First-principles data

According to PBE, ZnGeSi2N4 (I-4) has a volume of 11.5 Å³ per atom.

At the LDA level, Ta$_2$VN$_3$ (P-6) shows an incompressibility of 323 GPa.

At the LDA level, SbTaC$_2$ (P3m1) shows a DOS near E$_F$ (about ±0.2 eV) of 0.443 states/eV per atom.

According to PBE, PbFCl-type CaFBr (P4/nmm) (remark: doubtful: it relaxed to a cell whose proportions differ from the given one's by over 8%) has a volume of 22.5 Å³ per atom.

At the PBEsol level, GeC$_3$ (P-4m2) shows a volume of 8.6 Å³ per atom.

As measured, YNbO4 (C2/c) has a volume of 12.36 Å³/atom (diffraction). According to MACE-MPA-0 (machine-learned potential), YNbO4 (P-4m2) has a volume of 11.8 Å³ per atom.

As measured, unstrained AgCrSe2 (R3m) has a volume of 20.66 Å³/atom (4 K, diffraction). At the LDA level, silver chromium diselenide (AgCrSe$_2$) (R3m) (+1% biaxial strain in the (0001) plane) shows a volume of 20.0 Å³ per atom.

Experimentally, Al2O3 (R-3c) has a volume of 8.50 Å³/atom (diffraction). According to PBEsol, Al2O3 (Cmc21) has a volume of 13.3 Å³ per atom.

According to PET-MAD-S 1.6 (machine-learned potential), GaB4N3As2 (R3m) has a Hill shear modulus of 42.48 GPa, a Hill-averaged Young's modulus of 118.5 GPa, a C$_{11}$ of 229.2 GPa, a C$_{12}$ of 206.8 GPa, a C$_{13}$ of 87.88 GPa and a C$_{33}$ of 485.6 GPa.

According to WC, Nb (Im-3m) (+0.75% biaxial strain in the (001) plane) has a DOS near E$_F$ (about ±0.2 eV) of 1.486 states/eV per atom and an avg. Fermi velocity v$_F$ of 5.678 10⁵ m/s.

At the MACE-MPA-0 (machine-learned potential) level, Sr$_2$RuNbO$_6$ (I4/m) (-1.5% biaxial strain in the (001) plane) shows a volume of 12.9 Å³ per atom.

According to PBE, MoNb$_2$N$_3$ (C2/m) (remark: doubtful: it includes the strain energy of another functional's geometry) has a formation energy per atom of -0.70 eV per atom.

According to optB88-vdW, L10 MnGa (P4/mmm) has a DOS near E$_F$ (about ±0.2 eV) of 0.484 states/eV per atom, an avg. Fermi velocity v$_F$ of 5.064 10⁵ m/s, a spin polarization P close to the Fermi level of -27.35 % and a maximum local spin moment of 2.505 Bohr magnetons.

At the PBEsol level, Si$_3$C$_2$Ge (P3m1) shows a lattice parameter a of 3.181 Å, a c lattice constant of 8.783 Å, a density of 3.902 g/cm^3, a mean NN distance of 1.974 Å, a minimum first-shell distance around Ge of 2.330 Å and a largest Ge–ligand distance in the first coordination shell of 2.414 Å.

According to PBE, AgInSeS (I212121) (-1% biaxial strain in the (010) plane) has a largest S–ligand distance in the first coordination shell of 2.556 Å and a strain component in the direction normal to (010) of 1.363 %.

At the RPBE level, In$_2$AlAs$_3$ (P3m1) shows a volume of 28.7 Å³ per atom.